{"compound": "Y4SeS2", "space_group": "R-3m", "method": "rVV10", "formation energy from the elements [eV per atom]": -1.7}
{"compound": "Co3RuAg6Cu6", "space_group": "Pm", "system": "+1% uniaxial strain along [100], other dimensions held", "method": "PET-OMat-S (machine-learned potential)", "E_strain [meV/atom]": 0.874, "uniaxial stress (tension positive) [GPa]": 1.987}
{"compound": "intermetallic Ba2InBi5", "space_group": "I4mm", "system": "uniaxial [110] strain of -3.6%", "method": "HSE06 hybrid DFT", "computed electronic band gap [eV]": 0.0}
{"compound": "C6H6O7", "space_group": "P212121", "system": "under 0.5 GPa", "method": "TASK", "computed smallest valence-to-conduction band gap at the same k-point [eV]": 5.416}
{"compound": "TiRh2Al5", "space_group": "Cm", "system": "on the lattice of TiNi2Al5", "method": "r2SCAN meta-GGA", "N(E) within ~0.2 eV of EF [states/eV per atom]": 0.489}
{"compound": "intermetallic Zn8AlGa", "space_group": "C2/m", "method": "DFT (PBEsol)", "V/N [Å3/atom]": 15}
{"compound": "PbTi4SiC2", "space_group": "P-6m2", "method": "DFT-LDA", "N(E) within ~0.2 eV of EF [states/eV per atom]": 0.395}
{"compound": "B1 RbF", "lab value": "band gap 10.3 eV", "method": "PBE0", "computed electronic band gap [eV]": 8.5}
{"compound": "Ta2TiSi2C5", "space_group": "P3m1", "system": "P3m1 order with 20% unlike pairs", "method": "HSE06 hybrid DFT", "computed electronic band gap [eV]": 0.0}
{"compound": "intermetallic Pd5Cu4", "space_group": "I4/mmm", "system": "(100) plane strained biaxially by +1%", "method": "HSE06 hybrid DFT", "computed electronic band gap [eV]": 0.0}
{"compound": "sodium gold iodide NaAuI6", "space_group": "P-1", "method": "HSE06 hybrid DFT", "bulk modulus B0 [GPa]": 5}
{"compound": "intermetallic CaNi2Al", "space_group": "P4/mmm", "method": "DFT (PBEsol)", "remark": "doubtful", "average vF [10⁵ m/s]": 4.001}
{"compound": "Ta3NbCo8Ga4", "space_group": "Pm-3m", "system": "spins alternating (110) planes", "method": "DFT (PBEsol)", "highest spin magnetic moment among all atomic sites [μ_B]": 0.524}
{"compound": "hafnium zirconium oxide HfZr3O8", "space_group": "P1", "method": "r2SCAN meta-GGA", "formation energy from the elements [eV per atom]": -3.8}
{"compound": "Ca2Zn2GeSn", "space_group": "P-6m2", "method": "r2SCAN meta-GGA", "N(E) within ~0.2 eV of EF [states/eV per atom]": 0.194, "Voigt–Reuss–Hill shear modulus [GPa]": 37.71, "Hill-averaged Young's modulus [GPa]": 90.59, "elastic constant C11 [GPa]": 136.0, "elastic constant C12 [GPa]": 38.57, "elastic constant C13 [GPa]": 23.99}
{"compound": "C10Cl4N4S4", "space_group": "P21/c", "method": "DFT-LDA", "remark": "doubtful: it includes the strain energy of another functional's geometry", "formation energy from the elements [eV per atom]": 0.0}
{"compound": "Co4Al3Ge", "space_group": "Pmmm", "method": "DFT-LDA", "N(E) within ~0.2 eV of EF [states/eV per atom]": 0.856, "highest spin magnetic moment among all atomic sites [μ_B]": 0.000}
{"compound": "molybdenum tantalum niobium arsenide Mo2TaNbAs6", "space_group": "Cm", "system": "under 6 GPa", "method": "DFT (PBEsol)", "V/N [Å3/atom]": 17}
{"compound": "manganese nitride Mn4N", "space_group": "Pm-3m", "system": "+1.6% axial strain along [111] at fixed cross-section", "lab value": "unstrained Mn4N (ε, Pm-3m): ordered moment 3.85 μB (for Mn, 77 K, Mn I site, neutron diffraction)", "method": "DFT-LDA", "N(E) within ~0.2 eV of EF [states/eV per atom]": 0.943, "spin polarization near the Fermi level [%]": 55.89, "highest spin magnetic moment among all atomic sites [μ_B]": 2.698, "E_strain [meV/atom]": 3.793, "uniaxial stress (tension positive) [GPa]": 7.632}
{"compound": "Au2AsBi", "space_group": "I-42d", "method": "r2SCAN meta-GGA", "formation energy from the elements [eV per atom]": 0.1}
{"compound": "cesium sodium scandium chloride Cs2NaScCl6", "space_group": "P4/mmm", "system": "P4/mmm-type order, 33% pairs of dissimilar atoms", "method": "DFT (PBEsol)", "ΔE relative to the Fm-3m configuration [meV/atom]": 90.52}
{"compound": "tungsten platinum gallium sulfide W4PtGaS8", "space_group": "F-43m", "method": "DFT (PBEsol)", "computed electronic band gap [eV]": 0.0}
{"compound": "intermetallic Ba2Zn7Sn", "space_group": "P-4m2", "method": "r2SCAN meta-GGA", "formation energy from the elements [eV per atom]": -0.3}
{"compound": "lithium silver niobium selenide LiAg2NbSe4", "space_group": "P-42m", "method": "DFT (PBEsol)", "frequency of the lowest Γ-point optical mode (negative values denote imaginary frequencies) [1/cm]": 43.26, "average ε∞": 5.090, "orientationally averaged refractive index in the long-wavelength limit": 2.256}
{"compound": "intermetallic Ni2CuSn", "space_group": "F-43m", "lab value": "Ni2CuSn (Fm-3m): volume 13.05 Å³/atom (diffraction)", "method": "PET-OMat-S (machine-learned potential)", "V/N [Å3/atom]": 13}
{"compound": "intermetallic AuCu5Sn2", "space_group": "Pmm2", "method": "SevenNet-l3i5 (machine-learned potential)", "remark": "without LO-TO splitting", "highest-frequency Γ mode without LO–TO splitting [1/cm]": 198}
{"compound": "WPd3", "space_group": "Pm-3n", "method": "TASK", "N(E) within ~0.2 eV of EF [states/eV per atom]": 0.320}
{"compound": "intermetallic FePd4Ni4", "space_group": "C2/m", "method": "SevenNet-l3i5 (machine-learned potential)", "bulk modulus B0 [GPa]": 190}
{"compound": "Ta2TiGe3C6", "space_group": "P3m1", "method": "DFT (PBEsol)", "bulk modulus B0 [GPa]": 184}
{"compound": "intermetallic Ta4VPd", "space_group": "Amm2", "method": "SOGGA", "N(E) within ~0.2 eV of EF [states/eV per atom]": 0.890}
{"compound": "intermetallic CoRuAg16", "space_group": "C2/m", "method": "DFT (PBEsol)", "remark": "doubtful", "average nearest-neighbor distance at the 12-coordinate Ag site [Å]": 2.843}
{"compound": "barium aluminum niobium oxide Ba2AlNbO6", "space_group": "Fm-3m", "system": "(111) plane strained biaxially by +1%", "method": "SevenNet-l3i5+D3(BJ) (machine-learned potential)", "V/N [Å3/atom]": 13}